Simulation summary

M11-L predicts that CdMg3Te4 (P-43m) has a calculated lowest direct bandgap of 2.905 eV. Experimentally, CdMg3Te4 (alloy, F-43m) has a band gap of 2.8 eV (film).

vdW-DF2 gives W2Mo2Se7S (Cm) a cell volume per atom of 23.0 Å^3/atom.

LAK gives Th2N2Se (P-3m1) (uniaxial strain ε = -2% along [1-100]) a cell volume per atom of 20.8 Å^3/atom.

PET-MAD-S 1.6 (machine-learned potential) gives Al4GaAsSb4 (R3m) a compression modulus of 52 GPa.

r2SCAN+D4 gives AgCuB2S4 (I-4) (biaxially strained by +1.2% in the (100) plane) an energy relative to the unstrained structure of 1.990 meV atom⁻¹ and an average in-plane normal stress (+ tensile, − compressive) of 1.763 GPa.

DFT-HSE06 predicts that cubic TiBaO3 has a maximum zone-centre phonon frequency ω_max of the modelled cell of 771.0 cm^-1.

DFT-PBEsol predicts that scheelite-type HfGeO4 (uniaxial strain ε = +2.4% along [100]) has a cell volume per atom of 10.4 Å^3/atom. When unstrained HfGeO4 (I41/a) is measured, the volume is 10.34 Å³/atom (diffraction).

MACE-MPA-0 (machine-learned potential) predicts that ZnBaSi3 (I4mm) has a cell volume per atom of 20.9 Å^3/atom.

DFT-PBEsol predicts that InV5 (Cmmm) has an electron-phonon resistivity at 300 K of 46.5 uOhm cm.

DFT-r2SCAN gives MgCaSrPSb (Cmc2_1) (constrained to the SrCaMgAsSb lattice) a mean nearest-neighbour (NN) spacing of 2.830 Å and an average of the 6 shortest interatomic distances from the P site of 2.927 Å.

DFT-PBEsol predicts that InGa4Sb5 (R3m) has a lowest Γ-point phonon frequency excluding acoustic modes (imaginary reported as negative) of 28.35 cm^-1.

DFT-PBEsol predicts that AlAuSe2 (P4_2/m) has a calculated energy band gap of 2.40 eV.

DFT-HSE06 predicts that LiRh2Si2 (P4/mbm) (constrained to the Rh2PdSi2 lattice) has a calculated energy band gap of 0.00 eV.

DFT-HSE06 predicts that HgLiFrSe2 (I-4m2) has a calculated energy band gap of 1.59 eV.

DFT-HSE06 predicts that Zn3SnSSe3 (P3m1) has a ρ_calc of 4.803 g/cc, a mean nearest-neighbour (NN) spacing of 2.480 Å, a lattice parameter along the a axis of 3.997 Å, a c lattice constant of 14.59 Å and an average of the 4 shortest interatomic distances from the Sn site of 2.918 Å.

r2SCAN+D3(BJ)+SOC gives ZrCs2Cl6 (P-3m1) (+1.5% [1-100] uniaxial strain, lateral dimensions fixed) an energy relative to the unstrained structure of 0.697 meV atom⁻¹ and a σ (uniaxial, tension positive) of 0.480 GPa.

DD-r2SCANH gives Mg2PbSnS4 (Pmm2) (on the lattice of Mg2PbSnSe4) a calculated energy band gap of 1.95 eV.

DFT-PBEsol predicts that CsRbBr2 (R-3m) has a static dielectric constant of 5.6.

DFT-PBEsol predicts that TlLiS (P3m1) (+1.12% shear, axes [0001] and [1-100]) has a calculated lowest direct bandgap of 1.727 eV.

DFT-HSE06 gives ZnCd5SeS3Te2 (Cm) a calculated lowest direct bandgap of 1.349 eV.

WC gives MgMnNi4Au2N2 (I4/mmm) (remark: not the ground state; doubtful: it includes the strain energy of another functional's geometry) a ΔHf of -0.24 eV atom⁻¹.

PET-OMat-S+D3(BJ) (machine-learned potential) predicts that Bi3S3O2 (I4/mmm) (+2.4% biaxial strain in the (001) plane, other dimensions held) has a lowest Γ-point phonon frequency excluding acoustic modes (imaginary reported as negative) of -41.90 cm^-1.

DD-RSH-CAM+SOC predicts that RbCs3Te2 (P-4m2) (biaxially strained by +0.75% in the (001) plane) has a calculated energy band gap of 3.45 eV.

SevenNet-0 (machine-learned potential) gives SnHgCu2Se2Te2 (Fmm2) (uniaxial strain ε = -0.5% along [010]) an energy relative to the unstrained structure of 0.060 meV atom⁻¹ and a σ (uniaxial, tension positive) of -0.140 GPa.

DFT-PBEsol predicts that ZnSiPSb (Cc) (biaxially strained by -0.75% in the (001) plane) has an energy relative to the unstrained structure of 0.861 meV atom⁻¹ and an average in-plane normal stress (+ tensile, − compressive) of -0.828 GPa.

DD-RSH-CAM predicts that SICl (P1) has a calculated energy band gap of 3.08 eV.

DFT (LDA) gives Sc2RhZn3 (R-3m) a density of electronic states g(E) within roughly 0.2 eV on either side of the Fermi level of 0.820 states/eV per atom.

DFT-r2SCAN gives Nb2Ru4Mo3 (P-3m1) a ρ_calc of 10.49 g/cc, a mean nearest-neighbour (NN) spacing of 2.582 Å, a lattice parameter along the a axis of 4.424 Å, a c lattice constant of 8.201 Å and an average of the 8 shortest interatomic distances from the Ru site of 2.752 Å.

optPBE-vdW gives Au2ZrLaGe2 (P-3m1) a ΔHf of -0.68 eV atom⁻¹.

MS-B86bl gives AlCo3Hf2 (R-3m) a density of electronic states g(E) within roughly 0.2 eV on either side of the Fermi level of 0.714 states/eV per atom.

TASK predicts that SnCs2Cl3I (I4mm) has a CBM effective mass of 0.30 m₀.

rigid-ion Morse (force field) gives ZnMgO2 (P-3m1) (uniaxial strain ε = -0.5% along [0001]) an energy relative to the unstrained structure of 0.205 meV atom⁻¹ and a σ (uniaxial, tension positive) of -1.409 GPa.